compound; symmetry; case; method; cell volume per atom [Å³/atom]; experiment
BaPbTi2O6; Amm2; +1.5% biaxial strain in the (001) plane; SCAN; 13.0; -
Mn2Ni4HgGe; R-3m; -; DFT-LDA; 12.0; -
AuAgI₂; R3m, #160; -; DFT (PBEsol); 32.9; -
KYCr2O6; P-6m2; -; MACE-MPA-0 (machine-learned potential); 12.1; -
ZrO2; Pca21; at 8 GPa; DFT (PBE); 11.2; ZrO2 (Pca21) at ambient pressure: volume = 11.28 Å³/atom (diffraction)
WCrO₆; P4/mmm, #123; -; PET-OMat-S (machine-learned potential); 13.8; -
HfNbNi₆; P6̄m2, #187; -; DFT (PBEsol); 12.1; -
CdZn3S3Se; Cm; -0.8% biaxial strain in the (001) plane; Stillinger-Weber (force field); 21.6; -